Calculated properties

| crystal | space group | system | functional | average volume per atom [Å³ per atom] | measured |
|---|---|---|---|---|---|
| Te2Se | R3m, rhombohedral | biaxially strained by -2.4% in the (0001) plane | r2SCAN+rVV10 | 30 | - |
| CdHgTe2 | P3m1 | - | HSE06 | 35 | - |
| CdZnAl2In2O8 | Cm, monoclinic | - | HSE06 | 12 | - |
| Ti3S3Se2Te | P3m1 | - | LDA | 20 | - |
| Ga3BP3Sb | Amm2, orthorhombic | - | PET-OMat-S (machine-learned potential) | 20 | - |
| PdNiP | P-62m, hexagonal | - | r²SCAN | 12 | - |
| Sr2LuPO6 | Fm-3m, cubic | - | GGA-PBEsol | 12 | - |
| Sr2CaMgO4 | I-4m2, tetragonal | - | SG4 | 14 | - |
| Cd5OTe4 | I-4m2, tetragonal | - | LDA | 28 | - |
| Ba3N2 | R-3c, rhombohedral | - | MS1 | 26 | - |
| AlGa2SbO7 | Cm, monoclinic | - | SevenNet-0 (machine-learned potential) | 12 | - |
| Y4Au3Cd | P4/mmm, tetragonal | - | PET-MAD-S 1.6 (machine-learned potential) | 24 | - |
| hexagonal CdSe | - | +1.5% uniaxial deformation along [11-20] | PET-MAD-S 1.6 (machine-learned potential) | 29 | unstrained CdSe (P63mc): volume 28.05 Å³/atom (diffraction) |
| Ca3Zn | P-6m2 | - | GGA-PBEsol | 34 | - |
| TiAsSe | C2/m, monoclinic | - | HSE06 | 18 | - |
| Gd2B | R-3m, rhombohedral | - | SevenNet-l3i5 (machine-learned potential) | 25 | - |
| Cs2KLaI6 | Fm-3m, cubic | - | r2SCAN+D3(BJ) | 53 | - |
| Mg2PdH4 | I4/mmm, tetragonal | - | GGA-PBEsol | 9 | - |
| KClF | I4/mmm, tetragonal | - | PET-MAD-S 1.6 (machine-learned potential) | 22 | - |
| CaAuP | Amm2, orthorhombic | - | LDA | 20 | CaAuP (P63/mmc): volume 20.47 Å³/atom (diffraction) |
| w-InN | - | -1.5% uniaxial deformation along [1-100] | r²SCAN | 16 | unstrained InN (P63mc): volume 15.39 Å³/atom (diffraction) |
| Sn2SiGe2 | R3m, rhombohedral | at p = 6 GPa | HISS | 24 | - |
| AlPd3 | R-3m | - | GGA-PBEsol | 14 | - |
| InGa2AlAs4 | P-42m, tetragonal | - | PBEsol+D3(BJ) | 23 | - |
| In4AuSbAs4 | Imm2 | - | GGA-PBEsol | 28 | - |
| Sr5Se4Te | Immm, orthorhombic | +3.6% uniaxial deformation along [001] | PET-OMat-S (machine-learned potential) | 33 | - |
| ZnGa2SnAs4 | I-42m, tetragonal | - | vdW-DF3-opt1 | 24 | - |
| macedonite (PbTiO3) | - | +2% uniaxial deformation along [100] | r²SCAN | 13 | unstrained PbTiO3 (P4mm): volume 12.63 Å³/atom (diffraction) |
| FeSi | P6/mmm | - | LDA | 12 | - |
| NbMo2C2 | R-3m, rhombohedral | - | SG4 | 12 | - |
| NbCoNiAl | F-43m, cubic | at p = 6 GPa | GGA-PBEsol | 13 | - |
| InAl2N3 | P3m1 | +0.75% biaxial strain in the (10-10) plane | r²SCAN | 12 | - |